Computed values

Crystal	Symmetry	measured	Theory	Mean atomic volume [Å³/atom]
MgSiO3	No. 161	MgSiO3 (Pbca): volume = 10.39 Å³/atom (diffraction)	PBE	8.6
wurtzite SiGe	P63mc	-	GFN1-xTB (tight binding)	23.2